Relaxed structures from a DFT study of interstitial Ti in Si2CN4 (Aea2)

They can include metastable forms and reference structures, such as a clean host or a free molecule. Learned potentials proposed many of the starting structures, and made any amorphous part.

A periodic cell (C12N48Si24Ti, charge +4), relaxed in r2SCAN with forces of up to 0.15 eV/Å left:
85
Lattice="10.9346 0 0 5.4673 -6.963 -7.2743 5.4673 6.963 -7.2743" pbc="T T T"
C 16.303 -0.032 -14.281
C 10.953 0.012 -14.242
C 13.699 0.194 -11.86
N 19.319 -1.226 -11.754
N 13.812 -1.013 -11.831
C 19.146 -0.031 -11.823
N 18.975 1.162 -11.821
N 13.597 1.381 -11.821
Si 7.622 -4.213 -9.703
Si 13.13 -4.03 -9.669
Si 10.376 -2.859 -9.717
Si 15.857 -2.84 -9.683
N 16.297 -1.23 -9.691
Si 11.446 2.81 -9.708
Si 16.885 2.767 -9.69
Si 8.69 4.111 -9.691
Si 14.206 4.178 -9.684
C 16.373 -0.031 -9.555
N 10.793 -1.241 -9.513
C 10.969 -0.041 -9.535
N 11.154 1.154 -9.504
N 16.458 1.16 -9.378
N 11.609 -3.854 -8.965
N 8.865 -3.245 -8.976
N 7.503 3.061 -8.955
N 12.959 3.251 -8.965
N 15.715 3.826 -8.959
N 17.043 -3.833 -8.946
N 14.331 -3.117 -8.92
N 10.202 3.745 -8.933
Si 11.47 -4.198 -7.269
Si 8.729 -2.888 -7.323
Si 7.603 2.797 -7.296
Si 13.138 2.851 -7.296
Si 10.373 4.141 -7.285
Si 15.854 4.186 -7.276
Si 5.949 -4.134 -7.247
Si 14.154 -2.768 -7.229
N 8.432 -1.159 -7.182
N 11.14 -5.834 -7.056
N 13.731 -1.166 -6.961
C 8.278 -0.005 -7.003
C 13.605 0.032 -7.015
N 13.458 1.23 -6.987
N 5.382 5.77 -6.958
N 5.6 -5.751 -6.919
N 10.52 5.765 -6.898
N 8.206 1.216 -6.703
N 12.969 -3.811 -6.52
N 7.466 -3.693 -6.521
N 10.228 -3.217 -6.543
N 15.686 -3.118 -6.52
N 6.097 3.118 -6.55
N 11.611 3.219 -6.543
N 14.334 3.83 -6.534
N 8.853 3.675 -6.439
Si 10.42 -2.878 -4.874
Si 5.961 2.796 -4.882
Si 11.459 2.859 -4.899
Si 14.164 4.135 -4.852
Si 8.698 4.403 -4.882
Si 13.13 -4.19 -4.842
Si 7.642 -3.99 -4.843
Si 4.879 -2.783 -4.843
C 10.877 -0.003 -4.771
N 10.693 1.245 -4.751
N 10.901 -1.181 -4.736
Ti 8.69 1.715 -4.746
N 5.247 -1.092 -4.599
C 5.731 -0.006 -4.633
N 6.29 1.111 -4.616
N 11.595 -3.826 -4.091
N 6.134 -3.684 -4.088
N 3.378 -3.157 -4.099
N 8.874 -2.988 -4.116
N 12.924 3.135 -4.112
N 7.52 3.305 -4.132
N 4.731 3.642 -4.102
N 10.092 3.642 -4.111
N 8.349 1.31 -2.726
C 8.38 0.101 -2.371
C 2.65 -0.074 -2.167
N 2.508 1.121 -2.238
N 8.44 -1.057 -2.135
N 2.776 -1.27 -2.048

A periodic cell (C12N48Si24Ti, charge +2, atomic moments summing to 1.7 μB), relaxed in r2SCAN with forces of up to 0.20 eV/Å left:
85
Lattice="10.9346 0 0 5.4673 -6.963 -7.2743 5.4673 6.963 -7.2743" pbc="T T T"
C 11.031 -0.061 -14.339
C 16.257 0.055 -14.323
N 13.669 -1.218 -12.109
C 13.593 -0.002 -11.907
C 19.163 0.068 -11.887
N 19.016 1.264 -11.879
N 19.318 -1.128 -11.844
N 13.502 1.177 -11.699
Si 7.64 -4.131 -9.746
Si 13.14 -4.143 -9.667
Si 10.385 -2.817 -9.686
Si 15.866 -2.82 -9.693
Si 11.458 2.803 -9.674
Si 16.909 2.79 -9.72
Si 8.7 4.105 -9.688
Si 14.202 4.168 -9.691
C 16.411 -0.021 -9.481
N 16.494 1.18 -9.46
N 10.704 -1.189 -9.38
N 16.326 -1.223 -9.45
C 10.889 0.003 -9.395
N 11.071 1.196 -9.348
N 7.505 3.096 -8.951
N 10.234 3.813 -8.955
N 11.612 -3.785 -8.945
N 17.068 -3.839 -8.95
N 8.875 -3.261 -8.942
N 14.34 -3.119 -8.949
N 12.973 3.207 -8.948
N 15.72 3.779 -8.949
Si 5.965 -4.154 -7.266
Si 11.488 -4.106 -7.27
Si 8.703 -2.896 -7.269
Si 14.204 -2.74 -7.271
Si 7.64 2.682 -7.281
Si 13.139 2.89 -7.27
Si 15.908 4.086 -7.277
Si 10.361 4.175 -7.291
N 5.559 -5.828 -7.03
N 11.227 -5.801 -7.006
N 8.256 -1.29 -7.004
N 13.912 -1.101 -6.999
C 8.197 -0.088 -7.013
C 13.689 0.086 -6.996
N 8.145 1.12 -6.956
N 5.725 5.67 -7.044
Ti 7.978 5.889 -7.02
N 10.256 5.898 -7.037
N 13.47 1.273 -6.93
N 7.507 -3.918 -6.515
N 12.973 -3.698 -6.523
N 10.215 -3.235 -6.513
N 15.706 -3.185 -6.516
N 6.129 3.049 -6.518
N 11.623 3.329 -6.525
N 8.808 3.788 -6.549
N 14.369 3.885 -6.539
Si 13.13 -4.088 -4.855
Si 10.384 -2.791 -4.851
Si 11.46 2.866 -4.87
Si 7.645 -4.142 -4.804
Si 4.936 -2.812 -4.837
Si 5.959 2.773 -4.815
Si 8.695 4.076 -4.823
Si 14.21 4.215 -4.849
N 10.742 -1.153 -4.654
C 10.912 0.042 -4.694
N 11.083 1.237 -4.681
N 5.399 -1.215 -4.583
C 5.473 -0.014 -4.553
N 5.545 1.186 -4.444
N 6.117 -3.827 -4.086
N 11.611 -3.755 -4.103
N 8.867 -3.159 -4.099
N 3.398 -3.102 -4.093
N 7.49 3.141 -4.08
N 12.967 3.244 -4.123
N 4.781 3.818 -4.1
N 10.219 3.807 -4.106
N 2.518 1.14 -2.36
C 2.648 -0.037 -2.22
N 8.403 -1.17 -2.111
C 8.244 0.025 -2.141
N 8.099 1.221 -2.091
N 2.745 -1.242 -1.937

A periodic cell (C12N48Si24Ti), relaxed in r2SCAN with forces of up to 0.23 eV/Å left:
85
Lattice="10.9346 0 0 5.4673 -6.963 -7.2743 5.4673 6.963 -7.2743" pbc="T T T"
C 11.557 -0.02 -14.33
C 16.273 0.041 -14.304
C 13.53 0.067 -12.329
N 13.677 -1.224 -12.086
C 19.173 0.076 -11.878
N 19 1.269 -11.854
N 19.335 -1.119 -11.832
N 13.537 1.121 -11.599
Si 13.123 -4.159 -9.669
Si 7.628 -4.133 -9.736
Si 10.375 -2.826 -9.677
Si 15.858 -2.843 -9.688
Si 11.465 2.788 -9.666
Si 16.909 2.795 -9.705
Si 8.706 4.125 -9.666
Si 14.203 4.142 -9.691
C 16.406 -0.029 -9.485
N 16.563 1.165 -9.463
N 10.687 -1.193 -9.386
N 16.271 -1.227 -9.444
C 10.879 -0.001 -9.378
N 11.047 1.191 -9.289
N 17.063 -3.845 -8.952
N 11.602 -3.786 -8.929
N 8.865 -3.255 -8.934
N 14.333 -3.159 -8.94
N 7.506 3.11 -8.947
N 12.972 3.201 -8.927
N 10.24 3.808 -8.944
N 15.717 3.771 -8.935
Si 5.927 -4.32 -7.265
Si 11.476 -4.112 -7.253
Si 14.22 -2.776 -7.262
Si 7.635 2.677 -7.276
Si 13.157 2.893 -7.253
Si 10.346 4.157 -7.275
Si 15.964 4.159 -7.26
N 16.306 -5.912 -7.15
Si 8.658 -2.941 -7.247
N 11.229 -5.806 -6.993
N 8.242 -1.318 -6.972
N 13.923 -1.117 -7.019
C 8.183 -0.117 -7.03
C 13.705 0.072 -7.003
N 8.138 1.092 -7.027
N 5.875 5.632 -7.012
N 10.283 5.885 -7.028
N 13.489 1.261 -6.923
Ti 7.903 5.996 -6.834
N 7.483 -3.96 -6.517
N 12.96 -3.694 -6.503
N 10.199 -3.242 -6.509
N 15.707 -3.228 -6.511
N 6.115 2.993 -6.518
N 11.624 3.316 -6.516
N 8.808 3.75 -6.544
N 14.386 3.894 -6.535
Si 11.45 2.868 -4.857
Si 14.214 4.218 -4.851
Si 7.662 -4.276 -4.804
Si 13.128 -4.077 -4.835
Si 4.959 -2.856 -4.842
Si 10.352 -2.812 -4.842
Si 5.959 2.756 -4.817
Si 8.663 4.13 -4.82
N 10.711 -1.161 -4.667
C 10.914 0.029 -4.694
N 11.124 1.219 -4.68
N 5.407 -1.24 -4.594
C 5.471 -0.038 -4.556
N 5.532 1.163 -4.443
N 6.125 -3.859 -4.07
N 11.606 -3.744 -4.092
N 8.848 -3.179 -4.095
N 3.401 -3.089 -4.077
N 7.484 3.121 -4.078
N 12.963 3.252 -4.118
N 4.773 3.796 -4.089
N 10.199 3.783 -4.1
N 2.563 1.148 -2.384
C 2.674 -0.026 -2.196
N 8.41 -1.188 -2.117
C 8.221 0.002 -2.139
N 8.013 1.188 -2.106
N 2.801 -1.216 -1.881

A periodic cell (C12N48Si24Ti, charge -4), relaxed in r2SCAN with forces of up to 0.17 eV/Å left:
85
Lattice="10.9346 0 0 5.4673 -6.963 -7.2743 5.4673 6.963 -7.2743" pbc="T T T"
C 10.937 0.033 -14.309
C 16.407 0.028 -14.341
N 19.289 -1.228 -11.851
C 19.093 -0.035 -11.899
C 13.669 0.057 -11.913
N 18.891 1.158 -11.893
N 13.62 1.262 -11.928
N 13.709 -1.152 -11.842
N 15.747 -3 -11.386
Si 13.149 -4.254 -9.696
Si 7.655 -4.159 -9.708
Si 10.4 -2.861 -9.731
Si 15.853 -2.784 -9.69
Si 11.496 2.81 -9.711
Si 16.947 2.864 -9.71
Si 8.751 4.116 -9.703
Si 14.201 4.252 -9.669
N 10.793 -1.213 -9.587
C 10.945 -0.021 -9.527
N 16.571 1.212 -9.52
C 16.367 0.029 -9.434
N 11.125 1.171 -9.444
N 16.129 -1.149 -9.311
N 11.635 -3.769 -8.955
N 8.898 -3.22 -8.968
N 14.354 -3.224 -8.956
N 13.008 3.148 -8.958
N 17.092 -3.741 -8.947
N 7.534 3.158 -8.946
N 10.269 3.77 -8.946
N 15.729 3.79 -8.939
N 8.379 -1.034 -7.374
Si 6.006 -4.086 -7.262
Si 11.434 -4.101 -7.275
Si 14.191 -2.84 -7.285
Si 8.719 -2.656 -7.306
Si 13.13 2.813 -7.273
Si 10.425 4.152 -7.27
Si 15.874 4.164 -7.274
Si 7.72 2.761 -7.24
N 13.745 -1.215 -7.117
C 13.621 -0.019 -7.06
N 10.836 5.789 -7.051
N 5.66 -5.737 -7.021
N 11.019 -5.732 -7.003
N 13.482 1.177 -6.989
N 5.3 5.803 -6.97
N 8.162 1.242 -6.803
N 12.97 -3.795 -6.522
N 7.518 -3.707 -6.535
N 15.699 -3.16 -6.516
N 10.239 -3.11 -6.539
C 8.134 -0.065 -6.525
N 6.181 3.233 -6.549
N 11.619 3.168 -6.513
N 14.361 3.761 -6.518
N 8.89 3.886 -6.543
Si 7.717 -4.051 -4.861
Si 10.426 -2.624 -4.86
Si 6.004 2.731 -4.903
Si 8.735 4.198 -4.856
Si 13.126 -4.132 -4.843
Si 4.975 -2.716 -4.829
N 5.736 1.126 -4.751
Si 11.333 2.723 -4.83
Si 14.178 4.079 -4.841
N 10.906 -1.029 -4.655
C 10.129 0.039 -4.696
N 5.2 -1.116 -4.589
C 6.083 -0.144 -4.55
Ti 8.062 0.657 -4.565
N 10.517 1.312 -4.573
N 6.178 -3.811 -4.113
N 11.621 -3.713 -4.109
N 3.454 -3.229 -4.092
N 8.903 -3.085 -4.09
N 7.561 3.143 -4.136
N 12.934 3.115 -4.116
N 4.777 3.721 -4.124
C 8.269 -0.11 -2.641
C 2.706 -0.029 -2.193
N 7.945 1.108 -2.197
N 2.918 -1.214 -2.138
N 2.487 1.157 -2.144
N 8.388 -1.166 -1.877

A periodic cell (C12N48Si24Ti, charge -4, atomic moments summing to 1.4 μB), relaxed in r2SCAN with forces of up to 0.27 eV/Å left:
85
Lattice="10.9346 0 0 5.4673 -6.963 -7.2743 5.4673 6.963 -7.2743" pbc="T T T"
C 10.938 0.033 -14.307
C 16.407 0.018 -14.339
C 19.088 -0.037 -11.894
C 13.673 0.064 -11.926
N 18.91 1.16 -11.884
N 13.613 1.266 -11.948
N 19.26 -1.234 -11.85
N 13.725 -1.142 -11.848
N 15.746 -3.011 -11.398
Si 7.647 -4.161 -9.707
Si 13.157 -4.246 -9.703
Si 10.4 -2.866 -9.727
Si 15.847 -2.78 -9.7
Si 11.494 2.801 -9.718
Si 16.934 2.869 -9.71
Si 8.752 4.121 -9.707
Si 14.179 4.24 -9.681
N 10.8 -1.22 -9.572
C 10.935 -0.025 -9.52
N 16.557 1.22 -9.511
C 16.366 0.034 -9.44
N 11.094 1.171 -9.44
N 16.142 -1.148 -9.331
N 11.638 -3.776 -8.952
N 17.084 -3.734 -8.953
N 8.898 -3.23 -8.967
N 14.348 -3.199 -8.96
N 13.008 3.121 -8.957
N 7.524 3.169 -8.954
N 10.269 3.763 -8.955
N 15.713 3.798 -8.938
N 8.393 -1.04 -7.362
Si 6.01 -4.088 -7.269
Si 11.438 -4.108 -7.273
Si 14.193 -2.839 -7.286
Si 8.731 -2.661 -7.305
Si 13.111 2.805 -7.268
Si 10.405 4.149 -7.28
Si 15.855 4.167 -7.269
Si 7.688 2.761 -7.25
N 13.751 -1.215 -7.093
N 5.686 -5.741 -7.022
N 11.036 -5.743 -7.008
C 13.621 -0.02 -7.04
N 13.479 1.176 -6.963
N 5.276 5.807 -6.964
N 10.819 5.781 -7.043
N 8.079 1.235 -6.799
N 12.975 -3.799 -6.526
N 7.517 -3.695 -6.536
N 15.698 -3.174 -6.521
N 10.245 -3.124 -6.529
C 8.236 -0.054 -6.515
N 6.158 3.23 -6.541
N 11.599 3.173 -6.519
N 14.34 3.761 -6.521
N 8.871 3.875 -6.545
Si 7.707 -4.05 -4.864
Si 6 2.741 -4.881
Si 8.733 4.208 -4.859
Si 13.132 -4.133 -4.845
Si 4.985 -2.709 -4.841
Si 10.432 -2.637 -4.848
Si 11.331 2.713 -4.838
Si 14.167 4.078 -4.842
N 5.287 -1.118 -4.634
N 10.917 -1.05 -4.621
C 6.155 -0.136 -4.62
C 10.145 0.019 -4.623
Ti 8.123 0.759 -4.581
N 5.786 1.147 -4.582
N 10.508 1.3 -4.589
N 6.167 -3.817 -4.118
N 11.625 -3.728 -4.11
N 3.456 -3.216 -4.101
N 8.903 -3.099 -4.099
N 12.928 3.103 -4.118
N 7.556 3.175 -4.133
N 4.765 3.733 -4.122
C 8.197 -0.128 -2.681
N 8.061 1.131 -2.253
C 2.703 -0.026 -2.188
N 2.924 -1.21 -2.141
N 2.475 1.158 -2.134
N 8.319 -1.182 -1.916

A periodic cell (C12N48Si24Ti, charge -3, atomic moments summing to 0.7 μB), relaxed in r2SCAN with forces of up to 0.23 eV/Å left:
85
Lattice="10.9346 0 0 5.4673 -6.963 -7.2743 5.4673 6.963 -7.2743" pbc="T T T"
C 10.928 0.032 -14.296
C 16.417 0.006 -14.341
C 19.085 -0.044 -11.88
C 13.675 0.074 -11.918
N 18.905 1.153 -11.876
N 13.626 1.276 -11.935
N 19.259 -1.242 -11.83
N 13.718 -1.133 -11.843
N 15.733 -3.015 -11.387
Si 7.641 -4.171 -9.701
Si 13.145 -4.217 -9.703
Si 10.387 -2.867 -9.728
Si 15.846 -2.781 -9.69
Si 11.5 2.799 -9.713
Si 16.936 2.861 -9.712
Si 8.749 4.11 -9.702
Si 14.196 4.24 -9.683
N 10.792 -1.223 -9.585
C 10.949 -0.031 -9.524
N 16.547 1.216 -9.515
C 16.357 0.03 -9.438
N 11.131 1.161 -9.438
N 16.137 -1.152 -9.319
N 11.624 -3.788 -8.957
N 8.882 -3.218 -8.967
N 13.006 3.155 -8.952
N 10.266 3.752 -8.951
N 17.077 -3.746 -8.948
N 14.348 -3.214 -8.947
N 7.531 3.14 -8.95
N 15.722 3.8 -8.939
Si 6.003 -4.092 -7.26
Si 11.436 -4.121 -7.273
Si 14.187 -2.837 -7.274
Si 8.722 -2.669 -7.301
N 8.387 -1.043 -7.305
Si 13.113 2.806 -7.269
Si 10.412 4.141 -7.277
Si 15.857 4.169 -7.27
Si 7.701 2.77 -7.247
N 13.741 -1.216 -7.084
N 11.04 -5.755 -7.013
N 5.658 -5.74 -7.012
C 13.619 -0.02 -7.044
N 13.487 1.178 -6.976
N 5.28 5.803 -6.955
N 10.843 5.767 -7.047
N 8.133 1.248 -6.74
N 6.162 3.221 -6.552
N 12.972 -3.809 -6.522
N 7.514 -3.698 -6.534
N 15.7 -3.158 -6.515
N 10.24 -3.13 -6.54
C 8.185 -0.048 -6.504
N 11.595 3.148 -6.511
N 14.339 3.765 -6.52
N 8.875 3.877 -6.54
Si 7.709 -4.049 -4.862
Si 10.427 -2.643 -4.866
Si 5.999 2.758 -4.897
Si 8.729 4.227 -4.858
Si 13.131 -4.139 -4.839
Si 4.984 -2.718 -4.832
Si 11.314 2.722 -4.83
Si 14.151 4.071 -4.84
N 10.895 -1.036 -4.68
C 10.144 0.027 -4.714
N 5.908 1.131 -4.677
N 5.297 -1.119 -4.614
C 6.16 -0.154 -4.568
Ti 8.129 0.868 -4.56
N 10.419 1.315 -4.594
N 6.17 -3.813 -4.113
N 11.625 -3.71 -4.108
N 3.456 -3.214 -4.099
N 8.905 -3.086 -4.101
N 12.914 3.082 -4.118
N 7.547 3.186 -4.135
N 4.748 3.695 -4.118
C 8.282 -0.116 -2.7
N 8.023 1.137 -2.365
C 2.698 -0.037 -2.179
N 2.91 -1.223 -2.134
N 2.48 1.15 -2.13
N 8.376 -1.157 -1.938

A periodic cell (C12N48Si24Ti, charge -1, atomic moments summing to 0.7 μB), relaxed in r2SCAN with forces of up to 0.24 eV/Å left:
85
Lattice="10.9346 0 0 5.4673 -6.963 -7.2743 5.4673 6.963 -7.2743" pbc="T T T"
C 10.943 0.017 -14.265
C 16.408 0.003 -14.347
N 13.742 -1.101 -11.853
C 19.071 -0.072 -11.871
C 13.661 0.106 -11.907
N 18.885 1.122 -11.88
N 13.569 1.304 -11.901
N 19.252 -1.267 -11.803
Si 7.647 -4.186 -9.695
Si 13.16 -4.173 -9.708
Si 10.39 -2.86 -9.715
Si 15.863 -2.783 -9.69
Si 11.489 2.815 -9.715
Si 16.906 2.839 -9.698
Si 8.715 4.084 -9.694
Si 14.193 4.249 -9.691
N 10.798 -1.224 -9.571
C 10.962 -0.029 -9.559
N 11.141 1.165 -9.52
N 16.469 1.221 -9.461
C 16.348 0.024 -9.422
N 16.205 -1.171 -9.324
N 11.632 -3.807 -8.97
N 17.07 -3.787 -8.957
N 8.879 -3.202 -8.968
N 12.996 3.175 -8.965
N 10.242 3.75 -8.959
N 14.346 -3.177 -8.95
N 7.516 3.097 -8.933
N 15.72 3.833 -8.942
Si 6.009 -4.117 -7.269
Si 11.44 -4.137 -7.28
Si 14.173 -2.832 -7.274
Si 8.739 -2.699 -7.296
Si 13.116 2.81 -7.288
Si 10.408 4.15 -7.291
Si 15.847 4.173 -7.269
N 8.394 -1.066 -7.229
Si 7.686 2.78 -7.235
N 5.684 -5.756 -6.983
N 11.042 -5.76 -7.03
N 13.772 -1.216 -7.01
C 13.619 -0.02 -7.038
N 13.477 1.177 -7.014
N 10.825 5.766 -7.05
N 5.284 5.79 -6.92
N 8.102 1.245 -6.643
N 12.974 -3.828 -6.531
N 7.508 -3.684 -6.538
N 15.695 -3.176 -6.525
N 10.253 -3.14 -6.544
C 8.356 -0.029 -6.493
N 6.136 3.18 -6.538
N 11.596 3.155 -6.531
N 14.337 3.76 -6.522
N 8.869 3.88 -6.549
Si 7.709 -4.023 -4.866
Si 4.903 -2.834 -4.85
Si 10.447 -2.68 -4.867
Si 6.011 2.825 -4.875
Si 11.352 2.769 -4.851
Si 8.741 4.273 -4.874
Si 13.097 -4.187 -4.849
Si 14.143 4.068 -4.846
N 10.995 -1.09 -4.693
C 10.309 -0.009 -4.684
N 5.146 -1.152 -4.606
C 5.548 -0.023 -4.625
Ti 8.452 1.023 -4.562
N 5.982 1.122 -4.589
N 10.53 1.293 -4.613
N 11.609 -3.757 -4.098
N 6.174 -3.724 -4.107
N 3.416 -3.254 -4.096
N 8.908 -3.06 -4.112
N 12.926 3.061 -4.118
N 7.546 3.226 -4.144
N 4.74 3.676 -4.107
N 10.258 3.932 -4.115
C 8.327 -0.091 -2.733
N 8.125 1.184 -2.474
N 2.867 -1.248 -2.169
C 2.691 -0.054 -2.183
N 2.527 1.142 -2.127
N 8.335 -1.137 -1.99

A periodic cell (C12N48Si24Ti, charge +1, atomic moments summing to 0.9 μB), relaxed in r2SCAN with forces of up to 0.16 eV/Å left:
85
Lattice="10.9346 0 0 5.4673 -6.963 -7.2743 5.4673 6.963 -7.2743" pbc="T T T"
C 11.027 -0.047 -14.346
C 16.275 0.045 -14.315
C 13.525 0.071 -12.382
N 13.698 -1.216 -12.105
C 19.168 0.073 -11.883
N 19.031 1.27 -11.88
N 19.31 -1.126 -11.836
N 13.485 1.126 -11.652
Si 7.644 -4.134 -9.736
Si 13.136 -4.144 -9.672
Si 10.388 -2.811 -9.681
Si 15.859 -2.82 -9.696
Si 11.462 2.797 -9.685
Si 16.909 2.787 -9.715
Si 8.705 4.117 -9.669
Si 14.197 4.153 -9.705
C 16.409 -0.024 -9.476
N 16.518 1.174 -9.451
N 10.705 -1.187 -9.369
N 16.323 -1.227 -9.434
C 10.89 0.006 -9.383
N 11.05 1.201 -9.318
N 17.067 -3.835 -8.957
N 10.241 3.812 -8.952
N 11.61 -3.785 -8.938
N 8.878 -3.255 -8.937
N 14.339 -3.133 -8.942
N 7.503 3.105 -8.948
N 12.966 3.217 -8.939
N 15.717 3.776 -8.947
Si 5.955 -4.155 -7.27
Si 11.49 -4.116 -7.263
Si 8.687 -2.909 -7.257
Si 14.205 -2.742 -7.27
Si 7.648 2.695 -7.275
Si 13.146 2.897 -7.267
Si 15.919 4.104 -7.277
Si 10.361 4.162 -7.285
N 5.48 -5.814 -7.076
N 11.245 -5.808 -7.004
N 8.272 -1.288 -7.003
N 13.905 -1.099 -7.013
C 8.193 -0.089 -7.015
C 13.695 0.09 -7.006
N 8.122 1.118 -6.963
N 5.736 5.685 -7.045
N 10.297 5.882 -7.041
N 13.49 1.279 -6.93
Ti 8.007 5.938 -6.851
N 7.486 -3.915 -6.526
N 12.973 -3.691 -6.511
N 10.212 -3.245 -6.517
N 15.701 -3.177 -6.506
N 6.132 3.059 -6.515
N 11.629 3.317 -6.519
N 8.819 3.775 -6.545
N 14.375 3.897 -6.535
Si 11.453 2.859 -4.865
Si 7.659 -4.254 -4.809
Si 13.131 -4.078 -4.842
Si 4.948 -2.814 -4.825
Si 10.362 -2.812 -4.85
Si 5.969 2.788 -4.812
Si 8.684 4.138 -4.815
Si 14.209 4.215 -4.843
N 10.74 -1.169 -4.656
C 10.917 0.025 -4.694
N 11.101 1.219 -4.684
N 5.385 -1.204 -4.583
C 5.466 -0.003 -4.555
N 5.54 1.198 -4.451
N 6.124 -3.827 -4.087
N 11.608 -3.756 -4.099
N 8.853 -3.177 -4.104
N 3.394 -3.083 -4.081
N 7.497 3.137 -4.081
N 12.969 3.235 -4.118
N 4.781 3.825 -4.095
N 10.218 3.791 -4.1
N 2.524 1.137 -2.335
C 2.657 -0.039 -2.184
N 8.418 -1.174 -2.127
C 8.242 0.019 -2.148
N 8.08 1.213 -2.091
N 2.759 -1.234 -1.874

A periodic cell (C12N48Si24Ti, charge +3, atomic moments summing to 0.9 μB), relaxed in r2SCAN with forces of up to 0.28 eV/Å left:
85
Lattice="10.9346 0 0 5.4673 -6.963 -7.2743 5.4673 6.963 -7.2743" pbc="T T T"
C 10.943 0.014 -14.266
C 16.399 0.011 -14.319
C 19.132 -0.035 -11.865
C 13.725 0.144 -11.859
N 18.963 1.157 -11.878
N 19.298 -1.229 -11.786
N 13.881 -1.057 -11.826
N 13.586 1.332 -11.825
Si 7.623 -4.2 -9.71
Si 13.107 -4.01 -9.668
Si 10.353 -2.833 -9.722
Si 15.849 -2.85 -9.708
N 16.309 -1.24 -9.679
Si 11.447 2.821 -9.718
Si 16.895 2.76 -9.689
Si 8.692 4.107 -9.699
Si 14.204 4.17 -9.685
C 16.388 -0.042 -9.554
N 10.742 -1.21 -9.516
C 10.937 -0.016 -9.532
N 11.136 1.173 -9.49
N 16.478 1.15 -9.382
N 11.592 -3.789 -8.958
N 17.039 -3.836 -8.96
N 8.84 -3.204 -8.976
N 7.509 3.06 -8.96
N 12.959 3.235 -8.967
N 10.217 3.772 -8.964
N 15.72 3.816 -8.959
N 14.331 -3.107 -8.927
Si 5.956 -4.132 -7.261
Si 11.462 -4.142 -7.273
Si 8.718 -2.846 -7.316
Si 7.641 2.847 -7.28
Si 13.122 2.853 -7.296
Si 10.374 4.184 -7.313
Si 15.855 4.175 -7.274
Si 14.169 -2.761 -7.241
N 8.411 -1.128 -7.157
N 11.172 -5.774 -7.054
N 13.765 -1.152 -6.978
C 8.267 0.039 -7.008
C 13.621 0.042 -7.02
N 13.46 1.236 -6.979
N 5.352 5.775 -6.98
N 10.705 5.792 -6.979
N 5.597 -5.749 -6.945
N 8.192 1.252 -6.691
N 11.586 3.205 -6.556
N 8.837 3.862 -6.554
N 12.967 -3.772 -6.526
N 7.474 -3.707 -6.527
N 10.219 -3.183 -6.538
N 15.695 -3.119 -6.526
N 6.11 3.132 -6.546
N 14.331 3.82 -6.539
Si 13.13 -4.184 -4.858
Si 10.412 -2.885 -4.861
Si 5.967 2.796 -4.878
Si 11.448 2.833 -4.908
Si 14.158 4.127 -4.859
Si 8.693 4.33 -4.911
Si 7.651 -4.036 -4.85
Si 4.89 -2.804 -4.846
N 10.912 -1.222 -4.67
C 10.934 -0.04 -4.711
N 10.777 1.201 -4.703
N 5.242 -1.128 -4.574
C 5.671 -0.017 -4.613
N 6.198 1.104 -4.594
Ti 8.69 1.509 -4.6
N 11.6 -3.838 -4.096
N 6.141 -3.72 -4.105
N 3.382 -3.172 -4.107
N 8.87 -3.033 -4.112
N 12.922 3.129 -4.123
N 7.507 3.274 -4.13
N 10.088 3.608 -4.116
N 4.726 3.657 -4.104
N 8.237 1.296 -2.545
C 8.301 0.08 -2.264
C 2.665 -0.061 -2.187
N 2.524 1.137 -2.23
N 2.794 -1.257 -2.1
N 8.402 -1.092 -2.089

A periodic cell (C12N48Si24Ti, charge +3, atomic moments summing to 0.9 μB), relaxed in r2SCAN with forces of up to 0.15 eV/Å left:
85
Lattice="10.9346 0 0 5.4673 -6.963 -7.2743 5.4673 6.963 -7.2743" pbc="T T T"
C 10.953 -0.049 -14.379
C 16.428 -0.033 -14.388
N 13.89 -1.12 -11.998
N 19.234 -1.178 -11.779
C 13.768 0.049 -11.841
C 19.104 0.018 -11.844
N 18.959 1.215 -11.826
N 13.706 1.26 -11.524
Si 7.68 -4.211 -9.694
Si 13.13 -4.033 -9.682
Si 15.902 -2.894 -9.688
Si 10.37 -2.81 -9.686
Si 11.473 2.775 -9.714
Si 16.925 2.811 -9.739
Si 8.715 4.098 -9.697
Si 14.203 4.32 -9.746
N 16.4 -1.233 -9.469
C 16.404 -0.051 -9.532
C 11.197 -0.033 -9.455
N 16.23 1.186 -9.535
N 10.724 -1.125 -9.425
N 11.761 1.076 -9.433
Ti 14.156 1.49 -9.419
N 7.472 3.11 -8.959
N 13.011 3.257 -8.966
N 17.082 -3.869 -8.932
N 11.621 -3.711 -8.935
N 8.865 -3.189 -8.948
N 14.356 -3.033 -8.947
N 10.214 3.615 -8.943
N 15.588 3.605 -8.944
N 13.736 1.294 -7.364
Si 11.468 -4.157 -7.278
Si 8.714 -2.869 -7.264
Si 7.644 2.753 -7.268
Si 10.381 4.108 -7.292
Si 15.877 4.108 -7.268
Si 5.981 -4.214 -7.244
Si 14.223 -2.801 -7.244
Si 13.137 2.941 -7.223
N 16.351 5.717 -7.247
N 11.15 -5.805 -7.063
C 13.795 0.077 -7.098
N 8.013 1.125 -7.066
N 10.78 5.733 -7.111
C 8.159 -0.072 -7.023
N 5.566 -5.821 -6.918
N 8.293 -1.267 -6.936
N 13.896 -1.098 -6.939
N 7.529 -3.903 -6.52
N 12.98 -3.739 -6.528
N 10.235 -3.212 -6.528
N 15.738 -3.158 -6.52
N 6.127 3.116 -6.515
N 11.614 3.154 -6.518
N 8.869 3.747 -6.537
N 14.352 3.864 -6.489
Si 13.143 -4.13 -4.859
Si 10.409 -2.794 -4.88
Si 8.738 4.125 -4.878
Si 7.68 -4.122 -4.841
Si 4.949 -2.803 -4.835
Si 5.982 2.821 -4.818
Si 11.463 2.811 -4.831
Si 14.181 4.182 -4.798
N 10.803 -1.191 -4.598
C 10.934 0.006 -4.616
N 11.07 1.201 -4.577
N 5.387 -1.203 -4.538
C 5.516 -0.001 -4.546
N 5.651 1.197 -4.496
N 6.144 -3.846 -4.106
N 11.61 -3.78 -4.113
N 3.421 -3.16 -4.106
N 8.87 -3.098 -4.117
N 12.981 3.153 -4.093
N 7.499 3.258 -4.086
N 4.776 3.825 -4.088
N 10.241 3.801 -4.096
N 2.587 1.131 -2.164
N 2.939 -1.254 -2.06
N 8.494 -1.048 -2.141
C 2.761 -0.061 -2.145
C 8.283 0.146 -2.148
N 8.095 1.328 -2.083
